Computed values

Se substituting for S (next to 3 W) in WMoS4 in P-6m2 (1 in 16) was studied in hybrid DFT (HSE06), where its theoretical largest spacing between adjacent energy levels near the Fermi level equals 1.357 eV and its theoretical gap between the highest occupied and lowest unoccupied levels equals 1.357 eV. In the lab, undoped WMoS4 (alloy, P63/mmc) shows a band gap of 1.4 eV (photoluminescence at ambient conditions).

Within DFT (r2SCAN), Br substituting for Te in Ga4TeSe2S in P3m1 (1 in 4) (remark: doubtful) is found to have a theoretical largest spacing between adjacent energy levels near the Fermi level of 0.824 eV.

Pb<sub>Sb</sub> in trigonal Ge<sub>2</sub>SbTe<sub>5</sub>Y in P3m1 (25% Pb-doped) was studied in r²SCAN+rVV10, where its theoretical largest spacing between adjacent energy levels near the Fermi level equals 0.614 eV and its theoretical gap between the highest occupied and lowest unoccupied levels equals 0.000 eV.

trigonal C<sub>6</sub>GeSi<sub>5</sub> in P3m1 was studied in PBEsol+D3(BJ), where its theoretical largest spacing between adjacent energy levels near the Fermi level equals 1.661 eV and its theoretical gap between the highest occupied and lowest unoccupied levels equals 1.661 eV.

Within optB88-vdW, a neutral S interstitial in Cd2Zn2SSe3 in Pm (32-atom cell) is found to have a theoretical largest spacing between adjacent energy levels near the Fermi level of 0.917 eV and a theoretical gap between the highest occupied and lowest unoccupied levels of 0.917 eV.

Within HSE03, GeSi5N8 in Pm is found to have a theoretical largest spacing between adjacent energy levels near the Fermi level of 5.367 eV and a theoretical gap between the highest occupied and lowest unoccupied levels of 5.367 eV.

Within HSE06@PBE, Sb<sub>Ge</sub> in monoclinic Ge<sub>2</sub>O<sub>8</sub>SiSn in C2 (substitution level 1/4) is found to have a theoretical largest spacing between adjacent energy levels near the Fermi level of 2.344 eV, a theoretical gap between the highest occupied and lowest unoccupied levels of 1.232 eV, a net spin magnetization integrated over the cell of 1 Bohr magnetons and a largest atomic spin magnetic moment of 0.183 Bohr magnetons.

Ge<sub>C</sub> (q = 0) (site 5 of 5) in monoclinic C<sub>5</sub>GeSi<sub>4</sub> in Cm (simulation box of 30 atoms) was studied in HSE06@PBE, where its theoretical largest spacing between adjacent energy levels near the Fermi level equals 1.670 eV and its theoretical gap between the highest occupied and lowest unoccupied levels equals 1.670 eV.

A free-standing 2D crystal of GaSe (gallium monoselenide) was studied in HSE06+D3(BJ), where its theoretical largest spacing between adjacent energy levels near the Fermi level equals 3.032 eV and its theoretical gap between the highest occupied and lowest unoccupied levels equals 3.032 eV.

Sn<sub>Al</sub> (site 3 of 3) in triclinic Mg<sub>2</sub>GaAl<sub>3</sub>O<sub>8</sub> (magnesium gallium aluminum oxide) in P1 (substitution level 1/6) was studied in DFT (PBEsol) (remark: doubtful: it relaxed to a cell whose proportions differ from the given one's by over 8%), where its theoretical largest spacing between adjacent energy levels near the Fermi level equals 1.997 eV and its theoretical gap between the highest occupied and lowest unoccupied levels equals 0.000 eV.

Within DFT (LDA), Rb2PtI6 in Fm-3m is found to have a theoretical largest spacing between adjacent energy levels near the Fermi level of 0.367 eV and a theoretical gap between the highest occupied and lowest unoccupied levels of 0.367 eV. In experiments on Rb2PtI6 (Fm-3m), the optical gap is 1.33 eV (powder).

Within HSE06@PBE, Hf2SrBaO6 in Cmmm, orthorhombic is found to have a theoretical largest spacing between adjacent energy levels near the Fermi level of 5.389 eV and a theoretical gap between the highest occupied and lowest unoccupied levels of 5.389 eV.

Ga substituting for Si (site 6 of 7) in Ge5Si7 in P3m1 (1 in 21) was studied in DFT (r2SCAN), where its theoretical largest spacing between adjacent energy levels near the Fermi level equals 0.578 eV and its theoretical gap between the highest occupied and lowest unoccupied levels equals 0.000 eV.

Within HSEsol, rhombohedral NaLiNb<sub>2</sub>O<sub>6</sub> (sodium lithium niobium oxide) in R3 is found to have a theoretical largest spacing between adjacent energy levels near the Fermi level of 4.692 eV and a theoretical gap between the highest occupied and lowest unoccupied levels of 4.692 eV.

Zr<sub>Ti</sub> in tausonite (strontium titanium oxide) (substitution level 1/8) was studied in DFT (PBEsol), where its theoretical largest spacing between adjacent energy levels near the Fermi level equals 1.898 eV and its theoretical gap between the highest occupied and lowest unoccupied levels equals 1.898 eV. Experimentally, undoped SrTiO3 (cubic perovskite, Pm-3m) has a band gap of 3.18 eV.

Within DFT (PBE), rhombohedral ZnNi<sub>3</sub>O<sub>4</sub> (zinc nickel oxide) in R-3m is found to have a theoretical largest spacing between adjacent energy levels near the Fermi level of 0.926 eV and a theoretical gap between the highest occupied and lowest unoccupied levels of 0.926 eV.